Computed values

Ti2HfCN2 (space group P-3m1) was studied in BLYP, where its volume equals 11.0 Å³/atom.
Within CHGNet 0.3.0 (machine-learned potential), cubic silver tantalate ((001)-plane biaxial strain: -3%) is found to have a volume of 12.3 Å³/atom. As measured, unstrained AgTaO3 (R3c) has a volume of 12.10 Å³/atom (diffraction).
rock-salt silver chloride (space group Fm-3m, no. 225) (external pressure of 1 GPa) was studied in GGA-PBEsol, where its volume equals 19.9 Å³/atom. In the lab, AgCl (Fm-3m) at ambient pressure shows a volume of 21.33 Å³/atom (diffraction).
quaternary Heusler MnCoNiSn (space group F-43m, no. 216) was studied in SevenNet-l3i5 (machine-learned potential), where its volume equals 13.7 Å³/atom.
BaPbZnO3 (space group Imm2) (at 2.5 GPa) was studied in GGA-PBEsol, where its volume equals 16.0 Å³/atom.
LiMg14Ga (space group Amm2, no. 38) was studied in GGA-PBEsol, where its volume equals 21.6 Å³/atom.
RbBiRu2O6 (space group P4/mmm, no. 123) was studied in MACE-MPA-0 (machine-learned potential), where its volume equals 12.8 Å³/atom.
HfZr2TiN4 (space group Pmm2, no. 25) was studied in LDA, where its volume equals 10.9 Å³/atom.